Computed values

| compound | space group | system | method | remark | result | observed |
|---|---|---|---|---|---|---|
| Nb3Ru4Ti | I4/mmm | - | HSE06 hybrid DFT | - | density of states within about 0.2 eV of the Fermi level 0.723 states/eV per atom | - |
| YSn2 | Cmcm | +1.2% biaxial strain in the (001) plane | DFT (PBEsol) | - | density of states within about 0.2 eV of the Fermi level 0.451 states/eV per atom; energy relative to the unstrained cell 2.400 meV/atom; mean in-plane stress, positive in tension 1.293 GPa | - |
| ScNbCoSi2 | C2/m | - | PET-OMat-S (machine-learned potential) | - | lowest optical phonon at the zone centre (negative if imaginary) 135.1 cm⁻¹ | - |
| K2AuCuSe2 | C2/m | - | PET-OMAD-S+D3(BJ) (machine-learned potential) | without LO-TO splitting | highest zone-center phonon 325 cm-1 | - |
| YSc3In2N6 | Amm2 | -3.6% biaxial strain in the (001) plane, other dimensions held | AM05 | - | calculated smallest direct gap 0.716 eV | - |
| Cd7MgSeTe7 | R3m | - | SevenNet-0 (machine-learned potential) | without LO-TO splitting | highest zone-center phonon 250 cm-1 | - |
| LuNi5 | P6/mmm | - | DFT (PBEsol) | - | volume 12.7 Å³/atom | volume 13.39 Å³/atom (diffraction) |
| LaFe | Cmcm | in the LaPd lattice | HSE06 hybrid DFT | - | magnetic moment 1.08 μB/atom | - |